Si$_3$CGe$_2$ (I-4m2, tetragonal), -3.6% uniaxial strain along [110], other dimensions held | DFT-LDA | calculated E$_{gap}$ 0.00 eV
Cu$_3$Li (Pm-3m, cubic) | LAK | calculated E$_{gap}$ 0.00 eV
ordered In$_{0.5}$Ga$_{0.5}$ (Cmcm, orthorhombic) | GAM (remark: doubtful: it relaxed to a cell whose proportions differ from the given one's by over 8%) | calculated E$_{gap}$ 0.00 eV
RbTaO3 (Cmmm) | HSE | calculated E$_{gap}$ 3.50 eV
WHfNbO6 (P312) | r²SCAN | calculated E$_{gap}$ 0.00 eV
SnNbS$_2$Se$_2$ (P-3m1, trigonal), -1.2% biaxial strain in the (0001) plane | HSE06+D3(BJ) | calculated E$_{gap}$ 0.00 eV
HgZn4Te5 (I-4m2), +2.4% shear strain between [100] and [001] | GGA-PBEsol | calculated E$_{gap}$ 0.65 eV
GaPt$_2$LaGe (I4mm, tetragonal) | HSE | calculated E$_{gap}$ 0.00 eV
Pt$_3$YP (I4mm, tetragonal) | HSE | calculated E$_{gap}$ 0.00 eV
Be$_4$SeO$_3$ (P-43m, cubic) | r2SCANh | calculated E$_{gap}$ 2.79 eV
W$_2$InLuO$_8$ (P-3m1, trigonal), on the lattice of ScInW2O8 | DD-r2SCANH (remark: doubtful: the result may owe much to the strain of another method's geometry) | calculated E$_{gap}$ 5.98 eV
Al$_2$B$_4$N$_3$P$_3$ (C222, orthorhombic) | HSE (remark: doubtful: the step to a band edge, which was taken from another method's bands, may not hold here) | calculated E$_{gap}$ 1.18 eV
AlSiTe$_3$ (C2/m, monoclinic) | r2SCAN+SOC | calculated E$_{gap}$ 1.22 eV
IrCoGe$_2$ (Pmn2$_1$, orthorhombic), +2% uniaxial strain along [010] | HSE (remark: doubtful: it relaxed to a cell whose proportions differ from the given one's by over 8%) | calculated E$_{gap}$ 0.00 eV
strontium monotelluride (SrTe) (P6$_3$/mmc, hexagonal) | GW (G0W0@r2SCAN) | calculated E$_{gap}$ 3.23 eV [expt.: SrTe (Fm-3m): smallest direct gap 3.6 eV (optical spectroscopy)]
IrLu (P6$_3$/mmc, hexagonal), -2.4% uniaxial strain along [0001] | r2SCAN+D3(BJ)+SOC | calculated E$_{gap}$ 0.00 eV